compound & space group & case & theory & remark & ΔH$_f$ [eV/atom] & expt. \\
\hline
hexagonal scandium polonide & P6$_3$/mmc & - & DFT (PBEsol) & - & -0.72 & - \\
triclinic BeZn$_3$HgTe$_5$ & P1 & - & hybrid DFT (HSE06) & - & -0.51 & - \\
monoclinic lanthanum lutetium oxide & C2/m & - & MACE-MPA-0 (machine-learned potential) & - & -3.63 & - \\
Hf4Mn2Fe5Co & C2/m & - & DFT (PBEsol) & - & -0.34 & - \\
monoclinic NiCuS$_4$ & C2/c & - & r²SCAN+rVV10 & - & -0.26 & - \\
L11-ordered AuCu & - & - & r²SCAN+SOC & doubtful: it includes the strain energy of another functional's geometry & 0.01 & AuCu (P4/mmm): formation enthalpy -18 kJ/mol, or -0.093 eV/atom (320 K) \\
tetragonal NiIn$_3$ & P4$_2$/mnm & - & SevenNet-0 (machine-learned potential) & - & -0.13 & - \\
rhombohedral TiCuAl$_2$ & R$\bar{3}$m & - & hybrid DFT (HSE06) & doubtful: it includes the strain energy of another functional's geometry & -0.04 & - \\
monoclinic Mg$_2$Zn$_4$Se$_5$Te & Cm & - & MACE-MPA-0 (machine-learned potential) & - & -0.83 & - \\
cubic Sc$_2$CoGa & Fm$\bar{3}$m & - & DFT (PBEsol) & not the ground state & -0.47 & - \\
Ta6OsRu & C2/m & - & MACE-MPA-0 (machine-learned potential) & - & -0.24 & - \\
Zr6Ru5Pd & Immm & - & PET-MAD-S 1.6 (machine-learned potential) & - & -0.71 & - \\
monoclinic Li$_2$RaGeTe$_3$Se & Cm & - & hybrid DFT (HSE06) & - & -1.05 & - \\
monoclinic Ca$_2$ScSbO$_6$ & P2$_1$/c & - & DFT (PBEsol) & - & -2.79 & - \\
tetragonal MgTi$_2$Pt$_2$ & P4/mbm & - & DFT (PBEsol) & - & -0.77 & - \\
Ta2MoN3 & Pmc21 & - & PET-MAD-S 1.6 (machine-learned potential) & - & -0.96 & - \\
monoclinic ZnCdHg$_4$S$_2$Se$_4$ & Cm & - & DFT-LDA & doubtful: it includes the strain energy of another functional's geometry & -0.37 & - \\
orthorhombic zirconium(IV) molybdate & - & - & DFT (r2SCAN) & - & -2.58 & - \\
tetragonal NbW$_3$Mo$_2$ & P4/mmm & - & rev-vdW-DF2 & doubtful: it includes the strain energy of another functional's geometry & -0.05 & - \\
orthorhombic Pb$_3$SrO$_4$ & Cmmm & - & hybrid DFT (HSE06) & - & -1.28 & - \\
orthorhombic V$_5$Tl & Cmmm & - & PET-OMat-S (machine-learned potential) & - & 0.19 & - \\
monoclinic BaSrSn$_2$Zn$_2$Sb$_4$ & Cm & - & DFT (r2SCAN) & - & -0.49 & - \\
monoclinic Sc$_2$STe$_2$ & Cm & atomically thin sheet, layer number N = 1 & r²SCAN+D3(BJ) & - & -1.44 & - \\
monoclinic ordered WS$_{1.5}$Se$_{0.5}$ & P2$_1$/m & - & vdW-DF & doubtful: it includes the strain energy of another functional's geometry & -0.74 & - \\
rhombohedral hafnium(IV) selenide & R$\bar{3}$m & atomically thin sheet, layer number N = 1 & rVV10 & - & -1.18 & - \\
tetragonal V$_3$Fe$_2$ & P4/mmm & - & r²SCAN+rVV10 & doubtful: it includes the strain energy of another functional's geometry & -0.07 & - \\
tetragonal Nb$_3$Pd$_2$ & I4/mmm & - & SevenNet-l3i5 (machine-learned potential) & - & -0.22 & - \\
cubic Sc$_6$Ge$_2$N & Fm$\bar{3}$m & - & BEEF-vdW & - & -0.78 & - \\
monoclinic Au$_7$CdAg$_2$ & C2/m & - & N12 & - & -0.08 & - \\
Sc3IrO & R-3c & - & SevenNet-0 (machine-learned potential) & - & -1.57 & - \\
K4AgCl5 & I4 & - & PBEsol+D3 & doubtful: it includes the strain energy of another functional's geometry & -1.88 & - \\
orthorhombic Fe$_5$Pt$_2$PdNi$_2$ & Pmmm & - & DFT (PBEsol) & - & -0.09 & - \\